Simulation summary

Al2AsSb (P3m1), neutral Al-on-As antisite (site 2 of 3), 48-atom cell, from the pure elements; GGA-PBEsol (remark: doubtful); formation energy E_f: 2.9 eV
ordered Sn₀.₅Ge₀.₅O₂(010) slab (#18), 7.7 Å thin film; PBE+D3(BJ); VBM depth below vacuum: 7.2 eV
InI (indium monoiodide) (#63), (001) surface plane, 11.7 Å thin film; r²SCAN; computed bandgap energy: 2.1 eV
α-tin(II) oxide (#129), free-standing 2D crystal, N = 2 layers; PBE+D3(BJ); mean nearest-neighbour (NN) spacing: 2.246 Å; out-of-plane distance between the outermost atoms: 7.177 Å; average interlayer distance d: 4.823 Å
huebnerite manganese tungsten oxide(001) slab, 5.0 Å thin film; PW91; magnetic moment per atom: 0.8 μ_B/atom
NiAs-type chromium monoantimonide(10-10) slab (#194), 13.9 Å thin film; GGA-PBE; average DOS within approximately ±0.2 eV of the Fermi level: 0.510 states/eV per atom; largest on-site spin moment: 3.032 μB
CoNiSi₂As₂ (#160); r²SCAN+rVV10; average DOS within approximately ±0.4 eV of the Fermi level: 0.427 states/eV per atom
rutile ruthenia; GGA-PBE (remark: doubtful: it includes the strain energy of another functional's geometry); formation enthalpy: -1.0 eV/atom; vs observed: formation enthalpy -305.1 kJ/mol, or -1.054 eV/atom (298 K, Kubaschewski thermochemical tables)
ordered Zr₃Co₂Ge₀.₅Si₂.₅ (#8); MACE-MPA-0 (machine-learned potential); Hill-averaged shear modulus G_H: 86.09 GPa; Young's modulus E in the Hill approximation: 218.4 GPa; ν_VRH: 0.269
Cd₂ZnTe₃(010) slab (#44), 20.2 Å thin film; optB88-vdW (remark: doubtful: it includes the strain energy of another functional's geometry); γ_surf: 0.3 J/m2
H₄Pb₂CuO₄BrCl (#99); PBE+U; magnetic moment per atom: 0.1 μ_B/atom
α-elemental gallium(010) slab, 7.6 Å thin film; GGA-PBEsol; mean nearest-neighbour (NN) spacing: 2.628 Å; height difference between the highest and lowest nuclei in the film: 5.558 Å; shortest interatomic distance: 2.561 Å
ZrPtSi₂(100) slab (#31), 4.1 Å thin film; DFT-LDA; mean nearest-neighbour (NN) spacing: 2.490 Å; height difference between the highest and lowest nuclei in the film: 2.289 Å; shortest interatomic distance: 2.406 Å
V2AlC MAX phase (P63/mmc), (10-10) surface, 7.6 Å film; GGA-PBE; γ_surf: 3.1 J/m2
SnO₂ (tin(IV) oxide) (#154), (0001) surface plane, 6.3 Å thin film; GGA-PBEsol; electron affinity χ: 6.4 eV; vs observed: SnO2 (P42/mnm): electron affinity 4.3 eV
Cu₂PtWO₆ (#148), neutral missing Cu atom, 40-site supercell; vdW-DF-cx (remark: doubtful: the run may have ended in a false, metastable or unconverged electronic or spin state); total spin magnetic moment of the cell: 0.004 μB; largest on-site spin moment: 0.001 μB
HgTe (mercury(II) telluride) (#119); GGA-PBEsol; average DOS within approximately ±0.2 eV of the Fermi level: 0.394 states/eV per atom; average band velocity magnitude at E_F: 11.07 10⁵ m/s
TiIn (P4/mmm); PET-OMAD-S (machine-learned potential); volume per atom: 18 Å³/atom
ordered Mg₀.₅Cd₀.₅Se₀.₅S₀.₅ (#8); PBE+D3(BJ); electron effective mass m*: 0.16 m0
BiAsAl₂O₆ (#6); GGA-PBE; volume per atom: 12 Å³/atom
InGa2Al3N6 (Cm); GGA-PBE; unit cell dimension a: 16.87 Å; b-axis length: 3.222 Å; lattice parameter c: 5.221 Å; crystal density: 4.906 g cm⁻³; mean nearest-neighbour (NN) spacing: 1.933 Å; cell angle beta (conventional cell): 90.06 °
LiSnCl₃ (lithium trichlorostannate) (#161), neutral Li antisite on the Sn site, 30-site supercell; GGA-PBEsol (remark: doubtful); total spin magnetic moment of the cell: 1 μB; largest on-site spin moment: 0.385 μB
Ti₃C₂F (#115), P-for-C substitution, 1 out of 8; GGA-PBEsol; energy of substitution: -0.6 eV
zinc-blende AlAs (F-43m), (110) surface, 4.0 Å film; HSE06@PBE; VBM depth below vacuum: 6.1 eV; vs observed: AlAs (F-43m): ionisation energy 6 eV
TaNbN(100) slab (#129), 6.2 Å thin film; GGA-PBEsol; E_vac − E_F: 3.7 eV
LiFe₂ZnAs₂ (#51); PET-OMat-S (machine-learned potential); B_0: 95 GPa
Bi₃Fe₃S₈ (#166); PET-OMat-S (machine-learned potential); formation enthalpy: -0.2 eV/atom
NaCl-type baria(001) slab, 11.2 Å thin film; rev-vdW-DF2 (remark: doubtful: it includes the strain energy of another functional's geometry); γ_surf: 0.5 J/m2
zinc-blende indium monobismuthide(110) slab, 11.9 Å thin film; GGA-PBEsol; E_vac − E_F: 4.1 eV
CaF2-type nickel disilicide, neutral N interstitial, 24-site supercell; GGA-PBEsol; average DOS within approximately ±0.4 eV of the Fermi level: 0.264 states/eV per atom
SrCaC2As4 (Pmmm), La substituting for Sr, 1 in 4; GGA-PBEsol (remark: doubtful: it includes the strain energy of another functional's geometry); energy of substitution: -0.4 eV
CdZn₅Te₆ (#1), neutral missing Te atom (site 5 of 6), 24-site supercell; GGA-PBEsol; computed maximum gap around the Fermi energy: 1.090 eV; computed energy gap between occupied and unoccupied states: 1.090 eV